First-principles data

CoNiPd2Pt2 in P21/m, 2/2 SL / HSE06 hybrid DFT / magnetic moment 0.78 μB/atom
AlCo4GaNb2 in P4/mmm, 1/1 SL / WC / magnetic moment 0.50 μB/atom
CuFeO4Sr2 in Amm2, 1/1 SL / HISS / magnetic moment 0.62 μB/atom
L21 Co2MnSn / HSE12s / magnetic moment 1.84 μB/atom [measured: saturation moment per atom = 1.27 μB (saturation magnetisation)]
CrIr3 in Pm-3m / DFT-LDA / magnetic moment 0.26 μB/atom
AsPS2U2 in P4/nmm, 2/2 SL / OFR2 / magnetic moment 0.74 μB/atom
EuSiZn in P63/mmc / mBEEF / magnetic moment 2.34 μB/atom
CoCuNiSn in Pm, 2/2 SL / DFT (PBEsol) / magnetic moment 0.05 μB/atom
Fe2SiV in F-43m / DFT-LDA / magnetic moment 0.67 μB/atom
MnCoRu4Sb2 in P4/mmm, 1 + 1 superlattice / DFT (PBEsol) / magnetic moment 0.73 μB/atom
AsCaHMn in P4/nmm / SCAN+rVV10 / magnetic moment 0.58 μB/atom
half-Heusler PtSbTm / DFT (PBEsol) / magnetic moment 0.54 μB/atom